Ba2SrZnS4 (space group P2/m) by DFT (r2SCAN) => atomic volume 27.6 Å³ per atom
TaP (space group Pnma) by GAM (remark: doubtful: it relaxed to a cell whose proportions differ from the given one's by over 8%) => atomic volume 14.3 Å³ per atom
As2Te5 (space group Fdd2) by hybrid DFT (HSE06) => theoretical energy gap 0.84 eV
SrCaBr2 (space group R-3m) by DFT (LDA) (remark: without LO-TO splitting) => maximum zone-center phonon frequency (no LO-TO splitting) 192 1/cm
In3GaAs3Sb (space group Pmm2), in the In3GaP3Sb lattice by DFT (PBEsol) (remark: without LO-TO splitting) => maximum zone-center phonon frequency (no LO-TO splitting) 265 1/cm
Hf8TeSeS2 (space group Imm2) by r2SCAN+SOC => density of states within about 0.4 eV of the Fermi energy 0.418 states/eV per atom
Ta5MoN6 (space group P-62m) by SCAN (remark: doubtful: it includes the strain energy of another functional's geometry) => ΔE_f -1.13 eV atom⁻¹
chalcopyrite MgSiN2 by PBEsol0 => theoretical direct gap E_g,dir 5.585 eV; vs measured: MgSiN2 (Pna21): smallest direct gap = 6.35 eV (film, optical transmittance)